Simulation summary

Ba3 P7 W6 (Amm2) / r2SCAN meta-GGA / volume 24 Å³/atom
lithium aluminum hydride (P21/c) / r2SCAN+rVV10 / scattering efficiency of the strongest Raman line between 1500 and 3000 cm⁻¹ 586.5 10⁻⁹ per cm and steradian
Mo1 O5 Tl4 (I4) / r2SCAN meta-GGA / energy of formation -1.3 eV/atom
Sc2ON (R-3m) / r2SCAN meta-GGA / phonon-limited resistivity at 300 K along the best direction in r2SCAN 10.35 μΩ cm / ratio of the highest to the lowest resistivity by direction in r2SCAN 1.3 / phonon-limited resistivity at 77 K by Ziman's formula in r2SCAN 0.33 μΩ cm / rise of the phonon-limited resistivity with temperature at 300 K in r2SCAN 0.50 % per K / Drude lifetime of the electrons at 300 K in r2SCAN 13.3 fs / plasma energy in r2SCAN 5.73 eV
Ca1 N2 Ta1 (P63/mmc) / r2SCAN+rVV10 / volume 12 Å³/atom
B1 N1 Zr2 (R-3m) / r2SCAN+rVV10 / density 6.66 g/cm³ / energy above competing phases 44 meV/atom / cohesive energy 7.15 eV/atom / states at Fermi level 0.30 per eV per atom
NbPtSn (F-43m) / r2SCAN meta-GGA / share of sunlight that a flat surface absorbs 55 % / plasmonic quality −ε1/ε2 at 633 nm 0.00 / reflectance at 633 nm 45 % / transmittance of daylight through a film 10 nm thick 19 %
titanyl sulfate (P4/n), element: O / r2SCAN, initial state alone / mean initial-state estimate of the O 1s binding energy 526.97 eV / range of the initial-state estimates of O 1s over the sites 1.16 eV
Ge1 Lu2 Rh3 (R-3m) / r2SCAN meta-GGA / energy of formation -1.0 eV/atom
CaCu2Si (P63/mmc), wavelength: 555, thickness: 10 / GGA-PBEsol / yellowness b* 5 / chroma C* 8 / share of sunlight that a flat surface absorbs 40 % / transmittance of daylight through a film 10 nm thick 42 % / width of the hyperbolic range of photon energy 0.12 eV / contrast of the reflectance between polarisations at 555 nm 9 points
orthorhombic cadmium metastannate / r2SCAN meta-GGA / energy of formation -1.6 eV/atom
PtGeS (P213) / r2SCAN meta-GGA (remark: without LO-TO splitting) / top optical phonon 353 cm-1
Cd1 Ge1 Hg1 Se4 (I-4) / r2SCAN+rVV10 / energy of formation -0.4 eV/atom
metavanadic acid (Cc) / derived from perturbation theory for the dielectric response (r2SCAN) / largest principal refractive index 2.58 / largest principal Born charge of V 7.45 e
Mg1 Se4 Si1 Tl2 (C2/c) / r2SCAN+rVV10 / theoretical least direct gap 1.79 eV
Li2 Sn1 Y1 (Fm-3m) / r2SCAN meta-GGA / energy of formation -0.5 eV/atom
Ca3 Cu2 Na1 O6 (Cm) / r2SCAN+rVV10 / least plasma energy over polarisations 0.18 eV / share of sunlight that a flat surface absorbs 69 % / plasmonic quality −ε1/ε2 at 633 nm 0.00 / reflectance at 633 nm 27 %
Ga2 O4 Pb1 (Ama2) / r2SCAN meta-GGA / net moment 0.0 μB/atom
Al1 Mg4 P1 S4 (I-4) / r2SCAN meta-GGA / net moment 0.0 μB/atom
zinc cadmium thiocyanate (I-4) / G0W0 from r2SCAN / theoretical excess of the least direct gap over the band gap by G0W0, before the exciton 0.18 eV
B3 Ba4 Ir4 (Cm) / r2SCAN meta-GGA / theoretical band gap 0.0 eV
HgInTe2Br (Pmn21) / HSE06 with spin-orbit coupling / Rashba coefficient of the conduction edge in HSE06 0.76 eV Å / share of the conduction edge's spins on one axis in HSE06 83 % / overall share of the conduction edge's spins on one axis in HSE06 83 % / valley splitting of the valence edge in HSE06 0.000 meV / excess of the least direct gap over the band gap with spin-orbit coupling in HSE06 0.01 eV
P2 Pd2 Sr1 (I4/mmm) / linear response in PBEsol / electron-phonon coupling λ 0.44; vs lab value: electron–phonon coupling constant = 0.42 (single crystal, by McMillan's formula)
HT-lithium cobalt oxide, element: Li / r2SCAN+U, harmonic / lowest optical phonon at Γ (negative if imaginary) by r2SCAN+U 249 cm⁻¹ / highest phonon at Γ without the LO shift by r2SCAN+U 616 cm⁻¹ / lowest phonon among the waves that double the cell (negative if imaginary) by r2SCAN+U 88 cm⁻¹ / most imaginary phonon (negative, or 0 if there is none) by r2SCAN+U 0 cm⁻¹ / top of the phonon spectrum by r2SCAN+U 712 cm⁻¹ / mean phonon frequency by r2SCAN+U 434 cm⁻¹; vs lab value: highest zone-centre phonon = 595 cm⁻¹ (rhombohedral layered, Raman spectroscopy)